Calculated properties

We ran DFT-PBEsol on Li₄TiCO₆ in C2 (-1% biaxial strain in the (001) plane) (remark: doubtful) and found that its me* is 5.95 m0.
When Mg2CdZn3O6 in R3 (+2.4% uniaxial strain along [0001]) is calculated with PET-OMat-S (machine-learned potential), the strain energy per atom is 2.583 meV per atom and the tension-positive uniaxial stress is 2.785 GPa.
We ran LAK on Nb₂C in P3̄m1 (at 6 GPa) and found that its cell volume per atom is 14.1 A^3/atom.
We ran SevenNet-0 (machine-learned potential) on Ba₃Zr₂NbO₉ in P4/mmm and found that its cell volume per atom is 15.1 A^3/atom.
When In₅PAs₂Sb₂ in R3m (+1% biaxial strain in the (0001) plane) is calculated with DFT-PBE, the strain energy per atom is 1.751 meV per atom and the direction-averaged in-plane stress σip (positive for tension) is 0.883 GPa.
We ran DFT-PBEsol on Hf₃GeSi₂N₈ in Pm and found that its me* is 0.40 m0.
We ran DFT (LDA) on 3R-WS₂ (-2.25% biaxial strain in the (0001) plane) and found that its me* is 0.44 m0.
When RbCuMnS₂ in I4̄m2 (+1% biaxial strain in the (100) plane) is calculated with SevenNet-l3i5 (machine-learned potential), the strain energy per atom is 0.784 meV per atom and the direction-averaged in-plane stress σip (positive for tension) is 0.562 GPa.
When ZnGeN₂ in R3m (-2% uniaxial strain along [0001]) is calculated with DFT-PBE, the strain energy per atom is 3.950 meV per atom and the tension-positive uniaxial stress is -5.290 GPa.
We ran DFT-PBE on LaAgTi₂O₆ in P4/mmm (+3.6% biaxial strain in the (001) plane) and found that its orientationally averaged effective hole mass (harmonic average) is 1.881 m0 and its direction-averaged in-plane stress σip (positive for tension) is 9.334 GPa.
When Si4GeC3 in P-43m (-3% biaxial strain in the (110) plane) is calculated with LAK, the computed energy gap is 0.00 eV.
We ran DFT-PBEsol on In₃AsSb₂ in Imm2 (+1.5% uniaxial strain along [100]) and found that its lowest optical phonon frequency at Γ (imaginary shown as negative) is 33.00 cm-1.
We ran revPBE on ScGa₂AlN₄ in Pm (-2% uniaxial strain along [010]) and found that its computed energy gap is 2.68 eV.
We ran DFT-PBEsol on GaAlP₂ in R3m and found that its density ρ is 3.244 g cm⁻³, its mean NN distance is 2.361 Å, its lattice parameter a is 3.858 Å, its c lattice constant is 18.90 Å and its ⟨d⟩ from the P site to its 4 NNs is 2.362 Å.
When CoNiGeSi in P2₁ (+3% uniaxial strain along [010]) is calculated with PBE+rVV10L, the computed energy gap is 0.00 eV.
We ran PBE+SOC on a 2D form of WMoS₄ (remark: doubtful) and found that its workfunction is 5.61 eV.
When 4H-Ge (+3% biaxial strain in the (10-10) plane) is calculated with GFN1-xTB (tight binding) (remark: without LO-TO splitting), the highest optical phonon frequency at Γ is 223 cm-1. When unstrained Ge (diamond type, Fd-3m) is measured, the highest zone-centre phonon is 301 cm⁻¹ (Raman scattering).
We ran PET-OMat-S (machine-learned potential) on Zr₆BSnSi in P6̄ and found that its G_VRH is 57.60 GPa, its polycrystalline Young's modulus (Hill) is 148.4 GPa, its elastic tensor component C11 is 184.6 GPa, its elastic tensor component C12 is 74.21 GPa, its elastic tensor component C13 is 90.37 GPa and its elastic tensor component C33 is 171.2 GPa.
We ran DFT-PBE on AlVO₄ in Cmmm and found that its cell volume per atom is 9.5 A^3/atom.
We ran DFT-PBE on Sc₇InN₈ in P2/m (at 3 GPa) and found that its orientationally averaged effective hole mass (harmonic average) is 0.430 m0.
When MgZnGe2O6 in R3 is calculated with DFT-PBE (remark: doubtful: it includes the strain energy of another functional's geometry), the formation energy from the elements is -1.83 eV per atom.
We ran HSE06@PBE on cubic Ba₂YTaO₆ (+1% uniaxial strain along [110]) and found that its computed energy gap is 5.10 eV. Experimentally, unstrained Ba2YTaO6 (Fm-3m) has a band gap of 4.6 eV (powder, diffuse reflectance).
When RuRh in P2/m is calculated with DFT-PBE, the total density of states (TDOS) at EF is 1.092 states/eV per atom.
When Na2Mn2AsSb in P4mm (-0.75% biaxial strain in the (001) plane) is calculated with DFT-PBEsol, the lattice parameter a is 4.131 Å, the c lattice constant is 7.283 Å, the density ρ is 4.710 g cm⁻³, the mean NN distance is 2.725 Å, the minimum first-shell coordination distance d_min of As is 2.497 Å and the longest As bond length in the first coordination shell is 2.497 Å.
We ran r²SCAN+rVV10 on rock-salt CsF in Fm-3m and found that its density ρ is 4.793 g cm⁻³, its mean NN distance is 2.974 Å, its lattice parameter a is 5.949 Å and its ⟨d⟩ from the Cs site to its 6 NNs is 2.974 Å. In experiments on it, the density is 4.64 g/cm³ (single crystal) and a = 6.02 Å (NaCl structure, 293 K).
When rutile PbO₂ (+0.8% uniaxial strain along [110]) is calculated with DFT-PBE, the mean ε_trans is -0.093 %.
We ran DFT-PBE on SrMgHfPbO6 in Pmm2 and found that its computed energy gap is 1.48 eV.
When WAs₂ in P6₂22 is calculated with revTPSS, the near-Fermi-level density of states (DOS, window half-width ≈ 0.2 eV) is 0.515 states/eV per atom.
We ran DFT (r2SCAN) on TiAgAl in P3m1 and found that its bulk modulus is 109 GPa.
We ran DFT (r2SCAN) on β-MnB (no spin) and found that its near-Fermi-level density of states (DOS, window half-width ≈ 0.2 eV) is 1.155 states/eV per atom.
We ran rigid-ion Morse (force field) on GeSiO4 in Fmmm (at 3 GPa) and found that its cell volume per atom is 19.1 A^3/atom.
When 3C-SiC in F4̄3m (+3.6% uniaxial strain along [110]) is calculated with GLLB-SC, the computed energy gap is 2.05 eV. In the lab, unstrained SiC (3C, F-43m) shows a band gap of 2.36 eV (approximate).